Calculated properties

HSE06 predicts that damiaoite (PtIn2) (+2.25% uniaxial strain along [110], other dimensions held) has a density of electronic states g(E) within roughly 0.2 eV on either side of the Fermi level of 0.338 states/eV per atom, an average v_F of 12.93 10⁵ m/s, a strain energy E_s of 5.517 meV/atom and a stress along the uniaxial loading direction (positive for tension) of 3.550 GPa.
r2SCAN+rVV10 predicts that CaNa2S2 (space group P-3m1, trigonal) has a hole eff. mass (directional harmonic avg.) of 1.458 m₀.
MACE-MPA-0 (machine-learned potential) gives Hf3Fe2CoPt6 (space group C2/m, monoclinic) an aggregate shear-wave velocity V_S of 2.557 km/s and a θ_D from the mean sound velocity of 342.0 K.
PBEsol on HSE06 bands with spin–orbit coupling predicts that B2AsSb (space group R3m, rhombohedral) (+2.4% biaxial strain in the (0001) plane) (remark: doubtful) has a 300 K hole mobility μ_p, avg. over crystal directions of 2721 cm² V⁻¹ s⁻¹ and a μ_p normal to the strained plane at 300 K of 1261 cm² V⁻¹ s⁻¹.
r²SCAN gives CsYS2 (space group R-3m, rhombohedral) a heat of formation of -2.2 eV/atom.
SevenNet-0 (machine-learned potential) predicts that LaFCl2 (space group C2/c, monoclinic) has a frequency of the lowest Γ-point optical mode (negative values denote imaginary frequencies) of 56.45 cm^-1.
CHGNet 0.3.0 (machine-learned potential) predicts that MnRh (space group Pm-3m, cubic) (+0.8% biaxial strain in the (110) plane) (remark: without LO-TO splitting) has a highest Γ-point phonon frequency of 104 cm^-1.
HSE06 predicts that fluorite calcium difluoride has a calculated smallest direct gap of 9.581 eV. In experiments on it, the smallest direct gap is 12.1 eV (far-UV reflectance).